Computed values

PBE0 gives tetragonal strontium magnesium tungstate a calculated band gap of 5.11 eV. Experimentally, Sr2MgWO6 (I4/m) has an optical gap of 3.6 eV (onset of absorption, approximate). GW (G₀W₀@PBE) predicts that ε-iron monosilicide (at 16 GPa) (remark: doubtful: the step to a band edge, which was taken from another method's bands, may not hold here) has a calculated band gap of 0.18 eV. Experiment gives FeSi (cubic B20, P213) at ambient pressure a band gap of 0.07 eV (single crystal, infrared reflectivity).